Simulation summary

DFT-HSE06 gives a neutral Sc monovacancy in Li₂ScMnSe₄ [#10] (32-atom supercell) a near-Fermi-level density of states (DOS, window half-width ≈ 0.4 eV) of 0.269 states/eV per atom, a DOS spin polarization near EF of 77.73 %, a net spin magnetization integrated over the cell of 13 Bohr magnetons and a largest local magnetic moment (spin contribution) of 4.096 Bohr magnetons.
HSE06+D3(BJ) predicts that Ti3Se2S3Te [P1] has a near-Fermi-level density of states (DOS, window half-width ≈ 0.4 eV) of 0.140 states/eV per atom.
DFT (LDA) predicts that Co at the Fe position in FeAl₃Si₂ [#108] (substitution level 1/4) has a near-Fermi-level density of states (DOS, window half-width ≈ 0.4 eV) of 0.236 states/eV per atom.
DFT-r2SCAN predicts that LaYSc₈Ni₁₀ [#139] has a near-Fermi-level density of states (DOS, window half-width ≈ 0.4 eV) of 0.654 states/eV per atom and an energy relative to the composition-weighted average of YSc₄Ni₅ and LaSc₄Ni₅ in their P4/mmm forms of 8.106 meV per atom.
DFT-HSE06 predicts that a neutral Ge monovacancy (site 5 of 8) in SnGe₈C [#8] (30-atom supercell) (remark: doubtful: the cells may differ in a second way, such as a distortion that only some of them made, so their differences needn't come from the stated change) has a near-Fermi-level density of states (DOS, window half-width ≈ 0.4 eV) of 0.177 states/eV per atom.
rVV10 gives manganese ditelluride [#63] a near-Fermi-level density of states (DOS, window half-width ≈ 0.4 eV) of 0.326 states/eV per atom and a largest local magnetic moment (spin contribution) of 3.136 Bohr magnetons. When MnTe2 (Pa-3) is measured, the ordered moment is 4.28 μB (for Mn, at 4 K).
DFT-r2SCAN predicts that Ta at the Ca position in CaMgSn₆ [#123] (substitution level 1/4) has a near-Fermi-level density of states (DOS, window half-width ≈ 0.4 eV) of 0.430 states/eV per atom.
AM05 predicts that Ti4Ge2SnPb [P2/m] has a near-Fermi-level density of states (DOS, window half-width ≈ 0.4 eV) of 0.691 states/eV per atom.
WC gives Ag at the Cu position (10-fold site) in YHfCu₄ [#123] (dopant: Ag, 12.5%) a near-Fermi-level density of states (DOS, window half-width ≈ 0.4 eV) of 0.412 states/eV per atom.
DFT-r2SCAN gives Zr at the Ti position (site 2 of 4) in Ti₇CuAl₆ [#10] (substitution level 1/14) a near-Fermi-level density of states (DOS, window half-width ≈ 0.4 eV) of 0.845 states/eV per atom.
DFT-HSE06 gives Co₃Ni₂ZnSi₉ [#12] (closely spaced impurity pair) a near-Fermi-level density of states (DOS, window half-width ≈ 0.4 eV) of 0.249 states/eV per atom.
SCAN gives MgLaPt [#129] a near-Fermi-level density of states (DOS, window half-width ≈ 0.4 eV) of 0.644 states/eV per atom.